DFT results

Calculations on Co4CuAl5 (P4/mmm) with GGA-PBEsol yield a lattice parameter along the a axis of 2.820 Å, a c lattice constant of 14.53 Å, a density of 6.237 g/cm3 and a ⟨dNN⟩ of 2.454 Å. With r²SCAN, we obtain for CaCu3O4 (Cmmm) (-1% uniaxial strain along [010]) a lattice parameter along the a axis of 5.442 Å, a b-axis lattice constant of 10.72 Å, a c lattice constant of 3.276 Å, a density of 5.121 g/cm3, a ⟨dNN⟩ of 1.984 Å and a minimum distance from O to its nearest neighbors of 1.911 Å. With GGA-PBEsol, we obtain for Nb2MoIr3Co6 (Pmmm) (biaxial ε∥ = +2.4%, (001) plane) a lattice parameter along the a axis of 3.776 Å, a b-axis lattice constant of 3.783 Å, a c lattice constant of 10.82 Å, a density of 13.02 g/cm3, a ⟨dNN⟩ of 2.578 Å and a minimum distance from Nb to its nearest neighbors of 2.529 Å. With HSE, we obtain for BaSrSnO4 (Cmc21) a lattice parameter along the a axis of 5.804 Å, a b-axis lattice constant of 12.92 Å, a c lattice constant of 5.835 Å, a density of 6.188 g/cm3 and a ⟨dNN⟩ of 2.190 Å. With GGA-PBEsol, we obtain for Au4GeSb3 (Pm-3m) a lattice parameter along the a axis of 5.590 Å, a density of 11.65 g/cm3 and a ⟨dNN⟩ of 2.795 Å. In the lab, unstrained ZnIn2Se4 (defect chalcopyrite, I-4) shows a density of 5.44 g/cm³. With HSE06+D3, we obtain for ZnIn2Se4 (R3m) (+1% biaxial strain in the (0001) plane) a lattice parameter along the a axis of 4.084 Å, a c lattice constant of 38.70 Å, a density of 5.444 g/cm3, a ⟨dNN⟩ of 2.569 Å, a minimum distance from Se to its nearest neighbors of 2.432 Å and a largest Se–ligand distance in the first coordination shell of 2.837 Å. With r²SCAN, we obtain for Y3Ir (Cmcm) (pressure: 6 GPa) a lattice parameter along the a axis of 3.843 Å, a b-axis lattice constant of 11.72 Å, a c lattice constant of 8.839 Å, a density of 7.653 g/cm3 and a ⟨dNN⟩ of 2.842 Å. Measurements on LiH3O2 (C2/m) find a = 7.37, b = 8.26, c = 3.19 Å (diffraction, on the paper's own axes). Measurements on unstrained LiH3O2 (C2/m) find a density of 1.51 g/cm³ (293 K). With HSE06+D3, we obtain for LiH3O2 (C2/m) (biaxial ε∥ = +0.75%, (001) plane) a lattice parameter along the a axis of 7.324 Å, a b-axis lattice constant of 8.254 Å, a c lattice constant of 3.103 Å, a density of 1.586 g/cm3, a ⟨dNN⟩ of 1.147 Å and a minimum distance from O to its nearest neighbors of 0.967 Å. Calculations on YScNb3C4 (Cm) (biaxial ε∥ = +1.2%, (001) plane) with r²SCAN yield a lattice parameter along the a axis of 10.79 Å, a b-axis lattice constant of 3.247 Å, a c lattice constant of 8.068 Å, a density of 6.150 g/cm3, a ⟨dNN⟩ of 2.194 Å and a minimum distance from Sc to its nearest neighbors of 2.261 Å. With GGA-PBEsol, we obtain for Mn2RhSe4 (C2/m) (parallel spin configuration) a lattice parameter along the a axis of 12.52 Å, a b-axis lattice constant of 3.527 Å, a c lattice constant of 6.089 Å, a density of 7.266 g/cm3 and a ⟨dNN⟩ of 2.457 Å. Calculations on La2FeScSe6 (Fm-3m) (pressure: 1 GPa) with GGA-PBEsol yield a lattice parameter along the a axis of 9.658 Å, a density of 6.286 g/cm3 and a ⟨dNN⟩ of 2.550 Å. Calculations on In3Al2Sb3As2 (Cm) (pressure: 0.5 GPa) with HSE yield a lattice parameter along the a axis of 14.51 Å, a b-axis lattice constant of 4.372 Å, a c lattice constant of 10.66 Å, a density of 5.150 g/cm3, a ⟨dNN⟩ of 2.580 Å and a minimum distance from As to its nearest neighbors of 2.458 Å. Calculations on ZrTa3Pt2Ge4 (Cm) (uniaxial strain ∥ [001]: -1%) with r²SCAN yield a lattice parameter along the a axis of 10.54 Å, a b-axis lattice constant of 3.731 Å, a c lattice constant of 9.632 Å, a density of 13.00 g/cm3, a ⟨dNN⟩ of 2.548 Å and a minimum distance from Ge to its nearest neighbors of 2.394 Å. With GGA-PBEsol, we obtain for Co5Al (P-62m) (at 4 GPa) a lattice parameter along the a axis of 4.268 Å, a c lattice constant of 3.997 Å, a density of 8.468 g/cm3, a ⟨dNN⟩ of 2.446 Å, a minimum distance from Al to its nearest neighbors of 2.464 Å and a largest Al–ligand distance in the first coordination shell of 2.470 Å. With r²SCAN, we obtain for Ti4AlCN2 (P-6m2) a lattice parameter along the a axis of 2.995 Å, a c lattice constant of 11.93 Å, a density of 4.632 g/cm3 and a ⟨dNN⟩ of 2.199 Å. Calculations on ScHf3C2Te2 (P3m1) with r²SCAN yield a lattice parameter along the a axis of 3.524 Å, a c lattice constant of 13.14 Å, a density of 10.10 g/cm3 and a ⟨dNN⟩ of 2.483 Å. Measurements on FePd2Se2 (Ibam) find a = 5.96, b = 10.576, c = 5.078 Å (single crystal, 295 K, single-crystal X-ray diffraction, on the paper's own axes). Calculations on FePd2Se2 (Ibam) with GGA-PBEsol yield a lattice parameter along the a axis of 5.856 Å, a b-axis lattice constant of 10.43 Å, a c lattice constant of 5.008 Å, a density of 9.264 g/cm3, a ⟨dNN⟩ of 2.362 Å and a minimum distance from Fe to its nearest neighbors of 2.290 Å. With GGA-PBEsol, we obtain for Sr2Fe2OSe2F2 (I4/mmm) (FM) a lattice parameter along the a axis of 4.028 Å, a c lattice constant of 18.43 Å, a density of 5.539 g/cm3 and a ⟨dNN⟩ of 2.358 Å. With GGA-PBEsol, we obtain for AgCoF4 (Cmmm) a lattice parameter along the a axis of 7.140 Å, a b-axis lattice constant of 7.151 Å, a c lattice constant of 3.124 Å, a density of 5.055 g/cm3 and a ⟨dNN⟩ of 1.976 Å. With r²SCAN, we obtain for Nb8Sn3AuC4 (Imm2) (pressure: 3 GPa) a lattice parameter along the a axis of 3.204 Å, a b-axis lattice constant of 27.81 Å, a c lattice constant of 5.535 Å, a density of 9.055 g/cm3, a ⟨dNN⟩ of 2.368 Å and a minimum distance from C to its nearest neighbors of 2.163 Å. Calculations on Cd3Sn3S4Se2 (C2/m) with HSE yield a lattice parameter along the a axis of 17.65 Å, a b-axis lattice constant of 4.060 Å, a c lattice constant of 8.062 Å, a density of 5.764 g/cm3, a ⟨dNN⟩ of 2.740 Å and a lattice angle β of the conventional cell of 102.3 deg. With HSE06+D3, we obtain for C4H9PO4Se (Pc) a lattice parameter along the a axis of 7.361 Å, a b-axis lattice constant of 5.188 Å, a c lattice constant of 13.48 Å, a density of 1.786 g/cm3, a ⟨dNN⟩ of 1.252 Å and a lattice angle β of the conventional cell of 123.4 deg. Calculations on Ga2SnTe (I-42d) with r²SCAN yield a lattice parameter along the a axis of 6.193 Å, a c lattice constant of 12.49 Å, a density of 5.349 g/cm3, a ⟨dNN⟩ of 2.658 Å, a minimum distance from Te to its nearest neighbors of 2.757 Å and a largest Te–ligand distance in the first coordination shell of 2.757 Å. With GGA-PBEsol, we obtain for double perovskite Ba2CdWO6 (Fm-3m) (at 3 GPa) a lattice parameter along the a axis of 8.275 Å, a density of 7.816 g/cm3, a ⟨dNN⟩ of 2.149 Å, a minimum distance from W to its nearest neighbors of 1.915 Å, a largest W–ligand distance in the first coordination shell of 1.915 Å and a (V − V0)/V0 of -2.084 %. With GGA-PBEsol, we obtain for CoPd5 (R32) (biaxial ε∥ = -1%, (0001) plane) a lattice parameter along the a axis of 4.646 Å, a c lattice constant of 13.46 Å, a density of 11.71 g/cm3, a ⟨dNN⟩ of 2.676 Å, a minimum distance from Co to its nearest neighbors of 2.682 Å and a largest Co–ligand distance in the first coordination shell of 2.721 Å. With r²SCAN, we obtain for PdNi2InSb (P3m1) (+3% biaxial strain in the (0001) plane) a lattice parameter along the a axis of 4.326 Å, a c lattice constant of 5.260 Å, a density of 8.968 g/cm3, a ⟨dNN⟩ of 2.557 Å, a minimum distance from In to its nearest neighbors of 2.599 Å and a largest In–ligand distance in the first coordination shell of 2.861 Å. Calculations on CoAu5 (P4/mmm) with GGA-PBEsol yield a lattice parameter along the a axis of 2.839 Å, a c lattice constant of 11.89 Å, a density of 18.09 g/cm3, a ⟨dNN⟩ of 2.745 Å, a minimum distance from Au to its nearest neighbors of 2.652 Å and a largest Au–ligand distance in the first coordination shell of 2.914 Å. In experiments on Nb12WO33 (C2), a = 22.3, b = 3.828, c = 17.749 Å (single crystal, single-crystal X-ray diffraction, on the paper's own axes). Calculations on Nb12WO33 (C2) (biaxial ε∥ = -0.5%, (100) plane) with HSE yield a lattice parameter along the a axis of 22.43 Å, a b-axis lattice constant of 3.790 Å, a c lattice constant of 17.69 Å, a density of 4.822 g/cm3, a ⟨dNN⟩ of 1.842 Å and a minimum distance from Nb to its nearest neighbors of 1.770 Å. Experiment gives ZnTe (F-43m) at ambient pressure a density of 5.64 g/cm³ (300 K). With GGA-PBEsol, we obtain for ZnTe (P63/mmc) (pressure: 2 GPa) a lattice parameter along the a axis of 4.448 Å, a c lattice constant of 6.250 Å, a density of 5.984 g/cm3, a ⟨dNN⟩ of 2.568 Å, a minimum distance from Te to its nearest neighbors of 2.568 Å and a largest Te–ligand distance in the first coordination shell of 2.568 Å. With r²SCAN, we obtain for Sr2PtZn (R3m) a lattice parameter along the a axis of 4.415 Å, a c lattice constant of 23.63 Å, a density of 5.441 g/cm3 and a ⟨dNN⟩ of 2.890 Å. Calculations on Tl2PbBr4 (C2/m) (uniaxial strain ∥ [100]: -3.6%) with HSE yield a lattice parameter along the a axis of 14.44 Å, a ⟨dNN⟩ of 3.117 Å, a minimum distance from Br to its nearest neighbors of 3.002 Å and a largest Br–ligand distance in the first coordination shell of 3.698 Å. Calculations on C18H10S4 (P-1) (at 6 GPa) with r2SCAN+D3(BJ) yield a lattice parameter along the a axis of 6.423 Å, a b-axis lattice constant of 6.850 Å, a c lattice constant of 7.753 Å, a density of 1.946 g/cm3, a ⟨dNN⟩ of 1.234 Å and a minimum distance from S to its nearest neighbors of 1.639 Å.